First-principles data

Ta2RuRh [Fm-3m] by SG4 (remark: doubtful: the cell is unstable against strain in DFT) → c11 119.5 GPa, c12 333.5 GPa, c44 72.64 GPa
BSe [#166], at 1.5 GPa by PBEsol+D3(BJ) (remark: without LO-TO splitting) → highest phonon wavenumber at q = 0 (without LO–TO splitting) 1069 cm⁻¹
PbTi2O5 [#59], at 1.5 GPa by DFT (LDA) → computed minimum vertical band gap 2.318 eV
MgMoO4 [P21/c] by HISS (remark: without LO-TO splitting) → highest phonon wavenumber at q = 0 (without LO–TO splitting) 1072 cm⁻¹
FeNbF6 [#225], +1% biaxial strain in the (001) plane by DFT (PBEsol) → density of electronic states g(E) within roughly 0.2 eV on either side of the Fermi level 0.618 states/eV per atom, DOS spin polarization near E_F -100 %, largest on-site spin moment 3.440 μB, energy difference ΔE with respect to the unstrained lattice 2.007 meV atom⁻¹, mean in-plane stress (negative in compression) 1.859 GPa
Zn3PdAg [#15] by DFT (r2SCAN) → d_min(Zn–first shell) 2.618 Å, maximum first-shell Zn–neighbour separation r_max 3.048 Å
WC-type HfS, -2.4% biaxial strain in the (11-20) plane by DFT (PBEsol) → density of electronic states g(E) within roughly 0.2 eV on either side of the Fermi level 0.066 states/eV per atom, energy difference ΔE with respect to the unstrained lattice 18.16 meV atom⁻¹, mean in-plane stress (negative in compression) -7.520 GPa
N [#20], at 2 GPa by DD-RSH-CAM → computed band gap 14.15 eV [measured: N2 (Pa-3): optical gap 8.5 eV (film, 6 K, VUV absorption)]
stannite Cu2ZnSnSe4, -2% biaxial strain in the (110) plane by hybrid DFT (HSE06) → computed band gap 0.57 eV [measured: unstrained Cu2ZnSnSe4 (tetragonal (kesterite or stannite), I-4): band gap 0.95 eV (300 K, spectroscopic ellipsometry)]
TaTi2CN2 [#8] by PBEsol+DMFT → computed band gap 0.00 eV
BeZn3S2Se2 [#35] by DFT (r2SCAN) → computed band gap 2.70 eV
Fr2K3I2Br3 [#12] by hybrid DFT (HSE06) → formation energy -1.79 eV per atom
MgIn5O8 [#216] by MACE-MPA-0 (machine-learned potential) → incompressibility 107 GPa
BaAl2S4 [I422] by DFT (PBEsol) → shear modulus (VRH average) 21.21 GPa, E_VRH 53.31 GPa, c11 59.16 GPa, c12 18.88 GPa, c13 19.13 GPa
Fe6Sn3SiGe2 [#71] by DFT (PBEsol) → mean separation ⟨d⟩ between silicon and its 8 closest neighbors 2.542 Å
Hf2ZrInC [#123] by DFT (PBEsol) → formation energy -0.56 eV per atom
AgAlS2 [#166] by DD-RSH-CAM → computed band gap 2.92 eV [measured: AgAlS2 (chalcopyrite, I-42d): band gap 3.13 eV]
BaTiIrGa [F-43m] by SevenNet-l3i5 (machine-learned potential) (remark: doubtful: the cell is unstable against strain in DFT) → shear modulus (VRH average) 5.63 GPa, E_VRH 16.58 GPa, c11 117.3 GPa, c12 96.87 GPa, c44 3.69 GPa, Poisson's ratio (Hill) 0.473
In6PSb5 [#156] by DFT (r2SCAN) (remark: without LO-TO splitting) → highest phonon wavenumber at q = 0 (without LO–TO splitting) 298 cm⁻¹
GaAl2N3 [P63mc], at 8 GPa by DFT (r2SCAN) → computed minimum vertical band gap 4.030 eV [measured: GaAl2N3 (alloy, P63mc): band gap 4.87 eV (film, optical transmittance and reflectance)]
Cu2ZnGeTe4 [I-4], -1.5% biaxial strain in the (001) plane, other dimensions held by DFT (PBEsol) → lowest zone-centre optic mode frequency (negative when imaginary) 49.70 cm⁻¹
TiSe [#62] by optB86b-vdW → computed band gap 0.00 eV
BeMg3Se4 [#121] by MACE-MPA-0 (machine-learned potential) → lowest zone-centre optic mode frequency (negative when imaginary) 87.08 cm⁻¹
PdB [#63] by DFT (PBEsol) → lowest zone-centre optic mode frequency (negative when imaginary) 167.3 cm⁻¹